Calculated properties

LDA run on NaCl-type SmO finished: net magnetic moment μ = 2.9 μB per atom
LDA run on wurtzite ZnO finished: atomic volume = 11 Å³ per atom; vs observed: volume 11.90 Å³/atom (293 K, diffraction)
RPBE+D3 run on gallium aluminum nitride GaAlN2 [P3m1, #156], P3m1 order with 12% unlike pairs (remark: doubtful: it includes the strain energy of another functional's geometry) finished: energy difference ΔE with respect to the P3m1 arrangement having 25% dissimilar-atom pairs = -0.313 meV atom⁻¹
HSE06@PBE run on Li4PbSe2I2 [P4/mmm, #123] finished: calculated VBM–CBM gap = 1.4 eV
SevenNet-l3i5 (machine-learned potential) run on strontium hafnium titanium oxide Sr2HfTiO6 [Pmm2, #25] finished: formation energy per atom = -3.2 eV atom⁻¹
r2SCAN+rVV10 run on SbO [Pm-3m, #221] finished: atomic volume = 16 Å³ per atom
vdW-DF-cx run on Sr2GaSbO6 [P4/mbm, #127] finished: calculated VBM–CBM gap = 0.7 eV; vs observed: Sr2GaSbO6 (I4/m): band gap 3.52 eV (powder, 295 K, diffuse reflectance)
LDA (VWN) run on MnSTe [P-6m2, #187] finished: net magnetic moment μ = 0.4 μB per atom
PBEsol run on Sr-Fe-Sn-Bi compound SrFeSnBi [I4/mmm, #139], on the lattice of SrFePbBi finished: net magnetic moment μ = 0.0 μB per atom
LDA run on YScGaN3 [P3m1] finished: effective mass of electrons = 0.36 m_e
PBE+U run on cesium chromium iron oxide CsCrFe4O7 [Cmc21, #36] finished: formation energy per atom = -1.7 eV atom⁻¹
rev-vdW-DF2 run on La-Ti-Al compound LaTiAl4 [P6/mmm, #191], +4.5% uniaxial strain along [11-20] finished: atomic volume = 20 Å³ per atom
GLLB-SC run on zirconium titanium oxide ZrTiO4 [P-421m, #113] (remark: doubtful) finished: effective mass of electrons = 2.68 m_e
r2SCAN run on potassium sodium chromium fluoride K2NaCr3F12 [R-3m, #166] finished: maximum spin magnetic moment on a single atom = 2.850 Bohr magnetons
SevenNet-l3i5 (machine-learned potential) run on lead aluminum titanium oxide PbAl2TiO6 [P4/mmm, #123] finished: formation energy per atom = -2.2 eV atom⁻¹
PBE run on barium titanium tin oxide Ba2TiSnO6 [Pmm2, #25], at 6 GPa finished: calculated minimum direct band gap = 2.531 eV